At the DFT (PBEsol) level, TaNb₃Si₄C₈ (#119) shows an average volume per atom of 12.2 Å³/atom.

According to WC, RuCoPdNiSi₈ (#8) has a D(E) averaged from about 0.4 eV below to about 0.4 eV above E_F of 0.276 states/eV per atom.

At the DFT (PBEsol) level, a C atom occupying a N lattice site (site 8 of 8) in GeSi₅N₈ (#6) (on 1 of 24 sublattice sites) shows a net spin magnetisation per cell of 1 μ_B and a largest local spin magnetic moment μ_spin of 0.358 μ_B.

According to DFT (PBEsol), a neutral missing N atom (site 2 of 2) in β-trisilicon tetranitride (28-site supercell, μ_N at the N-rich limit) has a ΔE_f of 5.55 eV.

According to PET-OMat-S (machine-learned potential), FeB-type hafnium monosilicide has a formation energy from the elements of -0.81 eV/atom. As measured, HfSi (Pnma) has a formation enthalpy of -142 kJ/mol (298 K).

At the DFT (PBE) level, the (001) surface plane of Ge₂Si (#63) (film thickness: 9.9 Å, termination: H) shows a nucleus-to-nucleus film thickness excluding hydrogen atoms of 7.357 Å and a minimum interatomic distance excluding H atoms of 2.381 Å.

At the DFT (PBEsol) level, the (10-11) surface plane of hcp yttrium (#194) (film 5.4 angstroms in thickness) shows a work function φ of 3.21 eV. Measurements on Y (hcp, P63/mmc) find a work function of 3.1 eV (polycrystal).

At the SCAN level, a Sb atom occupying a Te lattice site (site 4 of 4) in WMoTe₄ (#11) (Sb doping level: 6.25%) shows a D(E) averaged from about 0.4 eV below to about 0.4 eV above E_F of 0.281 states/eV per atom.

According to DFT (PBEsol), a (001) slab of indium metal (roughly 9 Å in thickness, outermost In sites occupied by Ga) has a work function φ of 3.99 eV.

According to AM05, a Cu atom occupying a Zn lattice site (site 1 of 2) in MgCdZn₂O₄ (#156) (on 1 of 8 sublattice sites) has a net spin magnetisation per cell of 1 μ_B and a largest local spin magnetic moment μ_spin of 0.532 μ_B.

According to DFT (PBE), a sheet of InTe (R3m) (1 layer) has a calculated direct gap E_g,dir of 1.682 eV. As measured, InTe (P63/mmc) has a band gap of 2.1 eV (film, 1 layer, scanning tunnelling spectroscopy).

At the PET-OMAD-S (machine-learned potential) level, ZrLi (#129) shows an average volume per atom of 21.0 Å³/atom.

At the PBE+D3(BJ) level, molybdenum(IV) selenide (#11) shows a formation energy from the elements of -0.56 eV/atom. In the lab, MoSe2 (P63/mmc) shows a formation enthalpy of -234.2 kJ/mol (powder, 298.15 K, fluorine-combustion calorimetry).

At the MACE-MPA-0 (machine-learned potential) level, rock-salt tin monoarsenide shows an average volume per atom of 23.9 Å³/atom.

According to DFT (PBE), the (11-20) surface of SiGe3 (P3m1) (8.0 Å film, hydrogen-capped) has a nucleus-to-nucleus film thickness excluding hydrogen atoms of 6.006 Å and a minimum interatomic distance excluding H atoms of 2.414 Å.

According to DFT (PBE), the (11-20) surface plane of Ti₂AlC MAX phase (film 4.6 angstroms in thickness) has a D(E) averaged from about 0.2 eV below to about 0.2 eV above E_F of 0.832 states/eV per atom.

At the SevenNet-0 (machine-learned potential) level, CdZn₂O₃ (#44) shows an average volume per atom of 13.8 Å³/atom.

At the PBE+D3(BJ) level, a sheet of MnBi2Se2Te2 (R-3m) (2 layers) shows a nearest-neighbor distance averaged over all atoms of 2.856 Å, a vertical height h between the lowest and highest atoms of 23.59 Å and an average interlayer spacing of 13.04 Å.

According to PET-OMat-S (machine-learned potential), Ta₃Ge₄Si₂ (#5) has a bulk modulus B of 160 GPa.

According to DFT (PBE), the (11-20) surface plane of GeSiCSn (#160) (film 7.5 angstroms in thickness) has an ionization energy of 4.40 eV.

According to MACE-MPA-0 (machine-learned potential), TiW₃ (#225) has an alloy formation energy referenced to the Im-3m phases of tungsten and titanium of -91.88 meV/atom.

According to PBE+D3(BJ), the (110) surface of H4NBr (P-43m) (11.2 Å film) has a calculated direct gap E_g,dir of 3.742 eV.

At the DFT (PBEsol) level, a neutral Se-on-S antisite in Cd2SSe (R3m) (28-atom cell) shows an average outward displacement of the defect's nearest neighbors of 0.087 Å and a maximum host-atom displacement Δr_max of 0.089 Å.

At the PBEsol+D3(BJ) level, the (0001) surface plane of α-quartz silicon(IV) oxide (film 9.1 angstroms in thickness) shows an E_vac − E_CBM of 4.53 eV. Experimentally, SiO2 (phase not stated) has an electron affinity of 0.9 eV.